Simulation summary

| compound | space group | system | functional | remark | result | experiment |
|---|---|---|---|---|---|---|
| hexagonal GaP | - | - | PBE+D2 | - | average volume per atom 20 A^3/atom | GaP (F-43m): volume = 20.24 Å³/atom (diffraction) |
| Pd<sub>6</sub>Si<sub>2</sub>Ge | P-6 | - | PBE | doubtful: it includes the strain energy of another functional's geometry | ΔE<sub>f</sub> -0.6 eV/atom | - |
| LiPdGa<sub>2</sub> | Fm-3m | - | PBE | - | density of states within about 0.2 eV of the Fermi energy 0.257 states/eV per atom; average band velocity magnitude at E<sub>F</sub> 10.12 10⁵ m/s | - |
| Mg7Ti | P-6m2 | +1.5% biaxial strain in the (0001) plane | PBE | - | density of states within about 0.2 eV of the Fermi energy 0.644 states/eV per atom; spin polarization near the Fermi level 7.84 %; largest local magnetic moment (spin contribution) 1.017 μB; strain energy E<sub>s</sub> 2.736 meV per atom; average in-plane normal stress (+ tensile, − compressive) 1.375 GPa | - |